1. monoclinic Ga₄P₂SbAs (Pm, monoclinic), periodic 2/2 multilayer: PET-OMAD-S (machine-learned potential) bulk modulus 66 GPa
2. orthorhombic BaCaCuZn₄Ge₃ (Pmm2, orthorhombic), periodic 1/1 multilayer: MVS density of states within about 0.4 eV of the Fermi level 0.291 states/eV per atom
3. reidite (ZrSiO4) (I41/a): r²SCAN formation energy -3.40 eV/atom; vs measured: ZrSiO4 (phase not stated): formation enthalpy -2033.4 kJ/mol (298 K)
4. CuInSeS (Pmm2), 1 + 1 superlattice: BEEF-vdW elastic Debye temperature 240.8 K
5. monoclinic ZrSnSi₂O₈ (P2/c, monoclinic), periodic 2/2 multilayer: MACE-MPA-0+D3(BJ) (machine-learned potential) formation energy -2.79 eV/atom
6. NbSeS (R3m), 1 + 1 superlattice: HSE06+D3(BJ) elastic constant C33 84.53 GPa, elastic constant C44 20.63 GPa, Poisson's ratio (Hill average) 0.233
7. trigonal TaNbIr₆ (P3̄m1, trigonal), periodic 2/2 multilayer: PET-OMat-S (machine-learned potential) formation energy -0.64 eV/atom
8. MgLa2C2 (I4/mmm): PET-OMAD-S (machine-learned potential) volume 20.9 Å³/atom
9. rhombohedral Lu₂SbAs (R3̄m, rhombohedral): PET-MAD-S 1.6 (machine-learned potential) volume 24.9 Å³/atom
10. tetragonal Rb₂MnBr₂Cl₂ (I4/mmm, tetragonal), periodic 1/1 multilayer: PBEsol+SOC (remark: not the ground state; doubtful) hole mass (harmonic mean over directions) 0.577 m_e
11. monoclinic HgZnS₂ (Cm, monoclinic): r²SCAN volume 22.6 Å³/atom
12. tetragonal Ta₂V (P4/mmm, tetragonal): AM05 calculated band gap 0.00 eV
13. orthorhombic Mn₂FeIr₂CoAlGa (Pmm2, orthorhombic), periodic 1/1 multilayer: HSE largest spin moment on one atom 3.980 μB
14. trigonal Fe₄InGa (P3̄m1, trigonal), periodic 2/2 multilayer: HSE calculated band gap 0.00 eV
15. monoclinic In₂Ga₂AsPSb₂ (P2, monoclinic), periodic 2/2 multilayer: r²SCAN extinction coefficient at 589 nm 0.971, refractive index at 193 nm 1.019
16. Cs3Rb3TeSe5 (P31m), 2 + 2 superlattice: r²SCAN onset of strong absorption (10 per μm) 3.541 eV, reflectance at 589 nm 11.75 %, refractive index at 589 nm 2.043, extinction coefficient at 589 nm 0.029, refractive index at 193 nm 1.336, extinction coefficient at 193 nm 1.321
17. Au (Im-3m): DFT-LDA volume 16.8 Å³/atom; vs measured: Au (Fm-3m): volume 16.96 Å³/atom (diffraction)
18. cubic Sc₂IrNi (Fm3̄m, cubic): GGA-PBEsol density 8.951 g/cm³, mean distance to the nearest neighbour 2.738 Å, lattice constant a 6.324 Å, mean distance from Ni to its 8 nearest neighbours 2.738 Å
19. orthorhombic MgPt₂Si₂ (Cmcm, orthorhombic): GGA-PBEsol calculated band gap 0.00 eV
20. monoclinic TiSnS₄ (C2/m, monoclinic): r²SCAN+D3(BJ) density 3.833 g/cm³, mean distance to the nearest neighbour 2.470 Å, lattice constant a 13.09 Å, lattice constant b 3.532 Å, lattice constant c 6.229 Å, β of the conventional cell 117.5 °
21. tetragonal TaNbAu₆Zn₄ (P4/mmm, tetragonal), periodic 2/2 multilayer: r²SCAN volume 16.3 Å³/atom
22. orthorhombic CrWB₈ (Pmn2₁, orthorhombic), periodic 2/2 multilayer: rMGGAC density of states within about 0.4 eV of the Fermi level 0.117 states/eV per atom
23. orthorhombic YS₂ (Immm, orthorhombic): GGA-PBEsol formation energy -1.78 eV/atom
24. alpha-cristobalite GeO₂ (P4₁2₁2, tetragonal): r²SCAN hole mass (harmonic mean over directions) 2.639 m_e
25. tetragonal TaAgCu₂ (I4/mmm, tetragonal): SevenNet-0 (machine-learned potential) elastic Debye temperature 290.6 K
26. Ti2SnP (P63/mmc): GGA-PBEsol formation energy -0.87 eV/atom
27. tetragonal Sr₆SnSiO₂ (P4/mmm, tetragonal), periodic 1/1 multilayer: GGA-PBEsol formation energy -1.47 eV/atom
28. orthorhombic Cs₂BaSrSb₂ (Pccm, orthorhombic), periodic 1/1 multilayer: HSE volume 50.9 Å³/atom
29. orthorhombic Mn₂FeGe₃ (Cmmm, orthorhombic): r²SCAN density of states within about 0.4 eV of the Fermi level 0.405 states/eV per atom, spin polarisation near the Fermi level -13.13 %, largest spin moment on one atom 2.398 μB
30. alpha-PtO₂ (P3̄m1, trigonal): rVV10 formation energy -0.61 eV/atom; vs measured: PtO2 (phase not stated): formation enthalpy -134 kJ/mol (298 K)
31. 3R-NbSe2 (R3m): r²SCAN+D3(BJ) volume 22.0 Å³/atom; vs measured: volume 21.62 Å³/atom (diffraction)
32. CaTlSCl, sheet, bilayer, 180° twist, Tl on top of S: HSE (remark: doubtful) ionization energy 7.54 eV